Simulation summary

Within HSE06, a neutral Ca vacancy in CaRhZn [C2/m] (36-atom cell, from the pure elements) (remark: doubtful: it includes the strain energy of another functional's geometry) is found to have an E<sub>form</sub> of 1.16 eV. Within WC, v<sub>Ni</sub> (q = 0) in Sc<sub>2</sub>RuNi [Fm-3m, cubic] (supercell of 32 atoms) is found to have a density of states within about 0.4 eV of the Fermi energy of 0.494 states/eV per atom. Within r²SCAN+rVV10, a TiNiGe half-Heusler(110) slab (slab thickness = 11.9 Å) is found to have a surface energy σ of 2.64 J/m^2. MgLuScB<sub>6</sub> [P-6m2, hexagonal] was studied in r²SCAN+SOC, where its average volume per atom equals 10.3 Å³ per atom. Fe<sub>9</sub>Se<sub>2</sub>S<sub>6</sub> [I4/mmm, tetragonal] was studied in PBEsol+DMFT, where its largest persistent d-electron local moment in the paramagnet equals 1.222 Bohr magnetons, its largest equal-time local magnetic moment of any d shell equals 2.074 Bohr magnetons and its quasiparticle mass renormalization equals 2.670. ZrNbMn<sub>2</sub> [Fm-3m, cubic] was studied in r²SCAN-L, where its net magnetization equals 0.12 Bohr magnetons per atom. A neutral N interstitial in Co2AlGe2 [P-3m1] (30-atom cell) was studied in r2SCAN (remark: doubtful: the average over energy may be far from the value at the Fermi level itself, and can even change the other way), where its density of states within about 0.4 eV of the Fermi energy equals 0.341 states/eV per atom. Cu<sub>2</sub>O (copper(I) oxide) [Cmcm, orthorhombic] was studied in r²SCAN+D4, where its average volume per atom equals 12.8 Å³ per atom. In experiments on Cu2O (Pn-3m), the volume is 12.97 Å³/atom (diffraction). Within HISS+SOC, a Pd<sub>3</sub>CuGa<sub>2</sub>(101) slab [P4/mmm, tetragonal] (slab thickness = 11.7 Å) (remark: doubtful: it includes the strain energy of another functional's geometry) is found to have a surface energy σ of 1.53 J/m^2. Within HSE06, In3Sn [I4/mmm] is found to have a computed bandgap energy of 0.00 eV. ordered Sc<sub>0.75</sub>Ga<sub>0.25</sub>N [C2/m, monoclinic] was studied in HSE12+SOC, where its computed minimum direct band gap equals 2.737 eV. a Pt<sub>3</sub>Ag<sub>7</sub>(110) slab [Pmm2, orthorhombic] (slab thickness = 9.2 Å) was studied in HSE12s (remark: doubtful), where its density of states within about 0.2 eV of the Fermi energy equals 0.276 states/eV per atom.